Calculated properties

| Formula | Symmetry | System | experiment | Theory | Volume [Å³ per atom] |
|---|---|---|---|---|---|
| CdS | R3m | - | CdS (F-43m): volume 24.81 Å³/atom (diffraction) | PET-OMat-S (machine-learned potential) | 26 |
| PbTlTeCl | R3m | - | - | PET-OMAD-S (machine-learned potential) | 33 |
| Ga3PAs2 | Pmm2 | - | - | GFN1-xTB (tight binding) | 23 |
| Al2PSb | R3m | - | - | PET-OMat-S (machine-learned potential) | 25 |
| PbLaO2Cl | P21/m | - | - | r²SCAN+rVV10 | 22 |
| InPt2Mg | I4/mmm | -3% biaxial strain in the (001) plane | - | optB88-vdW | 17 |
| AlCoGe | P4/nmm | - | - | PET-OMat-S (machine-learned potential) | 14 |
| HfGaAl | P-6m2 | - | - | DFT-LDA | 17 |
| CsKTeBr4I2 | I-4m2 | - | - | PET-OMAD-S+D3(BJ) (machine-learned potential) | 35 |
| CoZr2 | I4/mcm | - | volume 18.62 Å³/atom (diffraction) | MACE-MPA-0 (machine-learned potential) | 18 |
| CaSr3O4 | Pm-3m | -0.5% uniaxial strain along [001] | - | hybrid DFT (HSE06) | 16 |
| HgSnSeTe | P-6m2 | - | - | r²SCAN+rVV10 | 35 |
| AgSrAs | P-6m2 | - | AgSrAs (P63/mmc): volume 24.55 Å³/atom (diffraction) | DFT (PBEsol) | 25 |
| CsInO2 | R-3m | - | - | MACE-MPA-0+D3(BJ) (machine-learned potential) | 17 |
| Ga2AlBSb4 | P3m1 | - | - | r²SCAN+SOC | 26 |
| Bi3Sb2S | P-3m1 | - | - | PET-MAD-S 1.6 (machine-learned potential) | 30 |
| NbGe | P63/mmc | - | - | DFT (r2SCAN) | 18 |
| Ti5Ru | Cmmm | +1% uniaxial strain along [100] | - | DFT (PBEsol) | 16 |
| WRh4 | I4/m | - | - | DFT (PBEsol) | 14 |
| Cd3MgSSe3 | R3m | +1% biaxial strain in the (0001) plane | - | PET-OMat-S (machine-learned potential) | 29 |
| PbC2O4 | C2/c | - | - | r²SCAN+rVV10 | 13 |
| ZnGa2Ni3 | P-3m1 | - | - | DFT (r2SCAN) | 12 |
| Mg2Si2PSbAs2 | C2 | - | - | DFT (r2SCAN) | 24 |
| Al2GaAs3 | Imm2 | - | - | DFT (r2SCAN) | 23 |